Simulation summary

We ran r²SCAN+rVV10 on intermetallic ZrNi₂Ag₃ (P6/mmm) (same cell size and shape as ZrNi₂Zn₃) and found that its net magnetic moment μ is 0.00 μB/atom.
We ran r2SCAN meta-GGA on Heusler FeCo2Sn (Fm-3m) and found that its net magnetic moment μ is 1.50 μB/atom. Measurements on FeCo2Sn (Fm-3m) find a saturation moment per atom of 1.295 μB (film, 5 K, magnetometry).
We ran OFR2 on intermetallic VZrCrRu (P4mm) and found that its net magnetic moment μ is 0.15 μB/atom.
We ran DFT-LDA on Cu2Sb-type MnAlGe and found that its net magnetic moment μ is 0.68 μB/atom. Measurements on it find a net moment of 0.567 μB/atom (extrapolated to 0 K, by magnetisation measurements, on a single crystal).